formula & space group & system & theory & remark & result & experimental value \\
\hline
In2GaAlSb3As & P1 & +2% biaxial strain in the (001) plane, other dimensions held & mTASK & - & calculated direct band gap 0.700 eV & - \\
Mg$_3$Zr$_2$ & R-3m & +2% biaxial strain in the (0001) plane & OFR2 & - & average DOS within approximately ±0.2 eV of the Fermi level 0.661 states/eV per atom; E$_{strained}$ − E$_{unstrained}$ 6.431 meV per atom; average of the two in-plane principal stresses (tension taken as positive) 2.435 GPa & - \\
InSnF$_5$ & Immm & +1.5% biaxial strain in the (001) plane & r2SCAN meta-GGA & - & calculated direct band gap 3.336 eV & - \\
Lu$_2$SbO$_2$ & I4/mmm & on the lattice of La2SbO2 & HSE06 hybrid DFT & - & average DOS within approximately ±0.2 eV of the Fermi level 0.117 states/eV per atom & - \\
GaBiTeSe & Cm & - & MACE-MPA-0 (machine-learned potential) & - & polycrystalline shear modulus in the Voigt-Reuss-Hill approximation 13.54 GPa; E$_{Hill}$ 34.74 GPa; highest zone-center phonon frequency of the computed cell 118.2 1/cm; mixing energy relative to GaBiTe$_2$ and GaBiSe$_2$ in the R-3m structure 8.877 meV per atom; Hill-averaged Poisson ratio 0.283; longitudinal sound velocity v$_l$ (polycrystalline) 2.574 km s⁻¹ & - \\
gamma′-Ni$_3$Al & Pm-3m & +2.4% biaxial strain in the (110) plane & DFT (PBEsol) & - & average DOS within approximately ±0.2 eV of the Fermi level 0.922 states/eV per atom; Fermi velocity averaged over the Fermi surface 2.334 10⁵ m/s; near-E$_F$ spin polarization -40.68 %; maximum spin magnetic moment on a single atom 0.261 μ_B; E$_{strained}$ − E$_{unstrained}$ 15.32 meV per atom; average of the two in-plane principal stresses (tension taken as positive) 9.043 GPa & unstrained Ni3Al (cubic Cu3Au type (L1_2), Pm-3m): ordered moment = 0.075 μB (for Ni, magnetisation) \\
Ag$_2$CrInO$_4$ & C2/m & - & DFT (PBEsol) & not the ground state & average distance from the Ag site to its 2 nearest neighbors 2.067 angstrom & - \\
MnCoNiTl & F-43m & on the lattice of MnCoNiSn & HSE06 hybrid DFT & - & lowest zone-center optical phonon frequency (negative if imaginary) 172.3 1/cm & - \\
ordered Sn$_{0.5}$Ge$_{0.5}$S$_2$ & I-4 & +4.5% biaxial strain in the (100) plane & DFT (PBEsol) & - & E$_{strained}$ − E$_{unstrained}$ 12.83 meV per atom; average of the two in-plane principal stresses (tension taken as positive) 1.671 GPa & - \\
Nb4Se7S & R3m & - & HSE06+D3(BJ) & - & mean atomic volume 20.1 Å³ per atom & - \\
KNaS & P4/nmm & - & HSE06 hybrid DFT & without LO-TO splitting & highest optical phonon frequency at Γ 209 1/cm & - \\
Ba$_2$AlBiO$_6$ & Fm-3m & - & DFT (PBEsol) & - & heat of formation -2.31 eV/atom & - \\
YTi$_2$N$_3$ & I4/mmm & on the lattice of YZr2N3 & MS0 & - & average DOS within approximately ±0.2 eV of the Fermi level 0.433 states/eV per atom & - \\
LaIn$_2$AuO$_6$ & P-1 & - & HSE06 hybrid DFT & without LO-TO splitting & highest optical phonon frequency at Γ 639 1/cm & - \\
RhPt & P4/mmm & - & rVV10 & - & heat of formation -0.01 eV/atom & - \\
Ni2B & I4/mcm & at 1.5 GPa & r2SCAN meta-GGA & - & unit-cell edge length a 4.920 angstrom; lattice parameter c 4.205 angstrom; density ρ 8.368 g cm⁻³; average nearest-neighbour interatomic distance 2.107 angstrom; shortest Ni–neighbor distance in the first coordination shell 2.109 angstrom; longest Ni–neighbour distance in the first coordination sphere 2.679 angstrom & Ni2B (CuAl2 type, I4/mcm) at ambient pressure: a = 4.99, c = 4.244 Å, density = 7.9 g/cm³ \\